Simulation summary

* MgMn6Sn6 intermetallic (P6/mmm): RPBE magnetic moment 1.13 Bohr magnetons per atom
* AgCu5Sn6 (P-3m1): DFT (r2SCAN) volume 19.4 Å³/atom
* Li4AgF5 (lithium silver fluoride) (C2/m): DFT-PBEsol compression modulus 57 GPa
* Pb2SeTe (P4mm), -1% uniaxial strain along [001]: GFN1-xTB (tight binding) strain energy per atom 0.556 meV per atom, uniaxial tensile stress (negative in compression) -0.666 GPa
* CuZn3Sn2 intermetallic (Pmm2): DFT-PBE electronic DOS in a window of about ±0.2 eV centered on the Fermi energy 0.319 states/eV per atom
* WMoS2Se2 (Pm), -3% biaxial strain in the (001) plane: HSE06@PBE calculated Eg (direct) 1.725 eV; vs observed: WMoS2Se2 (alloy, P63/mmc): optical gap = 1.74 eV (nanostructure, UV-Vis absorbance)
* Ba3P (barium phosphide) (P63/mcm): DFT-PBEsol wavenumber of the lowest-lying optical phonon at the Brillouin zone centre (negative if imaginary) 41.89 1/cm
* In3GaAlSb5 (P1), Cm order with 42% unlike pairs: DFT-PBE volume 33.9 Å³/atom